DFT results

Within MACE-MPA-0 (machine-learned potential), a neutral Fe-on-Pd antisite defect (FePd) in FeCoPd (I4mm) (27-atom cell, μ_i = μ_i(pure element)) (remark: doubtful: it relaxed to a cell whose proportions differ from the given one's by over 8%) is found to have a defect formation energy of 0.31 eV.
Substitutional C on the N site (CN) (site 3 of 4) in ordered Ga₀.₇₅Al₀.₂₅N (P3m1) (1/16 substitution) was studied in DFT (PBE), where its lattice constant a equals 3.202 Å, its lattice constant c equals 10.45 Å, its mean distance from the doped site to its 4 nearest neighbours equals 1.976 Å and its change in volume per atom equals 0.911 %.
Within r2SCAN meta-GGA, the (001) surface of reidite (ZrSiO4) (I41/a) (13.1 Å film) is found to have an ionization potential of 7.73 eV.
Within DFT (PBE), substitutional Pb on the Na site (PbNa) in villiaumite (NaF) (1/16 substitution) is found to have a net spin moment of the cell of 1 μB and a largest spin moment on one atom of 0.118 μB.
Within DFT (PBE), Ti₄AlGeC₂ (P-6m2) ((0001) biaxial strain ε_∥ = -1.2%, ordered-cell indexing) is found to have a lattice constant a of 3.041 Å and a lattice constant c of 13.45 Å.
Zn substituting for Al (next to 2 N) in In2Al2N3P (Pmm2) (1 in 8) was studied in r2SCAN meta-GGA, where its density of states within about 0.4 eV of the Fermi level equals 0.083 states/eV per atom.
The neutral O self-interstitial (Oᵢ) in ordered Ge₀.₂₅Si₀.₇₅O₂ (C2) (24-atom cell, μ_i = μ_i(pure element)) was studied in DFT (PBE), where its defect formation energy equals 1.86 eV.
The (0001) surface of beta-Sn3N4 (P63/m) (8.6 Å film) was studied in HSEsol, where its ionization potential equals 6.49 eV. Measurements on Sn3N4 (Fd-3m) find an ionisation energy of 5.9 eV (film).
Substitutional vanadium on the W site in WMo₂Si₆ (C222) (1/4 substitution) was studied in DFT (PBEsol), where its computed gap between filled and empty levels equals 0.000 eV.
Substitutional Sn on the Ti site (SnTi) in ilmenite-type CoTiO₃ (1/8 substitution) was studied in DFT (PBE), where its net spin moment of the cell equals 24 μB and its largest spin moment on one atom equals 2.458 μB.
the ordered Hf₀.₅Ti₀.₅Si₂(010) surface (Amm2) (7.2 Å slab) was studied in DFT (PBEsol), where its work function equals 4.54 eV.
MoW₂O₉ (P-3m1) was studied in DFT (PBEsol) (remark: doubtful: the gap is so narrow that the bands may be inverted), where its hole mass (harmonic mean over directions) equals 1.681 m_e.
A sheet of CuI (P3m1) (3 layers) was studied in r²SCAN+D3(BJ), where its electron affinity equals 2.63 eV. Experiment gives CuI (F-43m) an electron affinity of 3 eV.
the NaAlGe(100) surface (P4/nmm) (6.3 Å slab) was studied in SCAN, where its computed band gap equals 0.00 eV.
The (101) surface of rutile GeO2 (P42/mnm) (7.3 Å film) was studied in PBEsol+D3(BJ), where its electron affinity equals 5.28 eV.
Within DFT (PBEsol), a slab cut parallel to the (010) plane of ordered CaSn₀.₅Ge₀.₅ (thickness ≈ 9 Å, indices referred to the ordered cell) is found to have a work function of 3.49 eV.
Within DFT (PBEsol), Ti₂TaW₃ (P3m1) (remark: without LO-TO splitting) is found to have a top optical phonon of 292 cm⁻¹.
ordered YSc₀.₅In₀.₅N₂ (C2/m) was studied in r2SCAN meta-GGA, where its mean electron mass equals 0.36 electron masses.
Within DFT (PBE), substitutional Ti on the Hf site (TiHf) in HfZr₂CN₂ (P3m1) (1/4 substitution) is found to have a density of states within about 0.4 eV of the Fermi level of 0.311 states/eV per atom.
The (11-20) surface of LiCuS (P63/mmc) (3.9 Å film) was studied in r2SCAN meta-GGA, where its mean distance to the nearest neighbour equals 2.193 Å, its distance between the film's outermost nuclei equals 3.738 Å and its shortest distance between two atoms equals 2.151 Å.
Within DFT (PBEsol), Mg₅In (P-62m) is found to have a density of states within about 0.4 eV of the Fermi level of 0.379 states/eV per atom.
Within DFT (PBE), Ba₃EuO₄ (Pm-3m) is found to have a transverse speed of sound in a polycrystal of 2.484 km/s and an elastic Debye temperature of 300.9 K.
Within DFT (PBEsol), the ordered Ge₀.₅Si₀.₅O₂(001) surface (P2/c) (4.7 Å slab) is found to have an electron affinity of 3.64 eV.
Within DFT (PBE), substitutional Sn on the Si site (SnSi) in ordered Hf₀.₅Ti₀.₅GeSi (F222) (doped with 25% tin) is found to have a density of states within about 0.4 eV of the Fermi level of 0.359 states/eV per atom.
Within DFT (PBE), the (110) surface of W2Mo (Cmme) (3.8 Å film) is found to have a work function of 4.18 eV.
Within r2SCAN meta-GGA, the (11-20) surface of CuPt-ordered InGaP2 (R3m) (10.0 Å film) is found to have an ionization potential of 5.46 eV.
the Tl₂TiF₆(11-20) surface (P-3m1) (5.9 Å slab) was studied in PBEsol+U, where its surface energy equals 0.25 J/m².
Cr₃Ga (Pm-3n) was studied in DFT (PBEsol), where its density of states within about 0.4 eV of the Fermi level equals 0.657 states/eV per atom.
An isolated sheet of TiSSe (P3m1) (1-layer slab) was studied in optB88-vdW (remark: doubtful), where its work function equals 5.69 eV.
A neutral Hf vacancy (site 2 of 2) in Hf3ZrSe8 (C2/m) (24-atom cell, from the pure elements) was studied in PBE+D3(BJ), where its defect formation energy equals 7.10 eV.
Mg₆SiSnGe (Imm2) was studied in HSE06 hybrid DFT (remark: doubtful: the step to a band edge, which was taken from another method's bands, may not hold here), where its computed band gap equals 0.52 eV.
Within RPBE, the (110) surface of AlN (F-43m) (7.8 Å film) is found to have a computed band gap of 2.39 eV. Measurements on bulk AlN (zincblende, F-43m) find a band gap of 5.34 eV.